{"compound": "Zr2Sb", "space_group": "I4/mmm", "method": "optPBE-vdW", "density of states within about 0.4 eV of the Fermi level [states/eV per atom]": 0.728}
{"compound": "Al4InP3Se3", "space_group": "Pmm2", "method": "r²SCAN+D3(BJ)-ATM", "hole mass (harmonic mean over directions) [m_e]": 0.907}
{"compound": "TaNbMoP3", "space_group": "R3, no. 146", "method": "PET-MAD-S 1.6 (machine-learned potential)", "lowest optical phonon at the zone centre (negative if imaginary) [cm⁻¹]": 154.3}
{"compound": "perovskite lanthanum yttrium oxide", "measured": "LaYO3 (Pnma): static permittivity = 29 (film, La2O3 and Y2O3 combined 1:1)", "method": "r²SCAN+D3(BJ)-ATM", "static dielectric constant": 38.4}
{"compound": "Ba2Mg2Al", "space_group": "C2/m, no. 12", "method": "r²SCAN+SOC", "density of states within about 0.4 eV of the Fermi level [states/eV per atom]": 0.707}
{"compound": "GaGeBi", "space_group": "R-3m, no. 166", "method": "r2SCAN", "lowest optical phonon at the zone centre (negative if imaginary) [cm⁻¹]": 31.38}
{"compound": "NbMoCN", "space_group": "R3m, no. 160", "system": "at 2.5 gigapascals", "method": "TPSS", "density of states within about 0.2 eV of the Fermi level [states/eV per atom]": 0.426, "mean Fermi velocity [10⁵ m/s]": 4.845}
{"compound": "TaRhPb", "space_group": "F-43m, no. 216", "method": "MS-PBEl", "formation energy [eV/atom]": -0.14}
{"compound": "GaAl2InPAs3", "space_group": "Pm, no. 6", "method": "HISS", "computed band gap [eV]": 2.12}
{"compound": "CoCu", "space_group": "P63/mmc", "method": "EAM (force field)", "volume [Å³/atom]": 11.5}
{"compound": "A15 Ta3Au", "space_group": "Pm-3n, no. 223", "system": "-1% (001) biaxial strain", "method": "MACE-MPA-0 (machine-learned potential)", "energy relative to the unstrained cell [meV/atom]": 3.406, "mean in-plane stress, positive in tension [GPa]": -3.158}
{"compound": "beta-zirconium monosilicide", "space_group": "Cmcm, no. 63", "system": "+3% (010) biaxial strain", "measured": "unstrained ZrSi (Cmcm): volume = 17.49 Å³/atom (diffraction)", "method": "PBEsol", "volume [Å³/atom]": 18.1}
{"compound": "wurtz-stannite Ag2CdSiS4", "system": "(010) plane strained biaxially by +1.6%, remaining dimensions unchanged", "measured": "unstrained Ag2CdSiS4 (Pmn21): band gap = 2.56 eV (powder, diffuse reflectance)", "method": "r2SCAN", "computed smallest direct gap [eV]": 1.431}
{"compound": "Ba4BiAsO8", "space_group": "Cmmm, no. 65", "method": "PBEsol", "volume [Å³/atom]": 16.4}
{"compound": "L10 iron platinum", "space_group": "P4/mmm, no. 123", "system": "ε = +3% along [100], all other strain components zero", "measured": "unstrained FePt (P4/mmm): net moment = 1.7 μB/atom", "method": "HSE12s", "magnetic moment [μB/atom]": 1.92}
{"compound": "Hg5S3Te2", "space_group": "Imm2", "system": "on the lattice of Cd5S3Te2", "method": "r2SCAN", "mean distance to the nearest neighbour [Å]": 2.597, "mean distance from the Hg site to its 4 nearest neighbours [Å]": 2.668}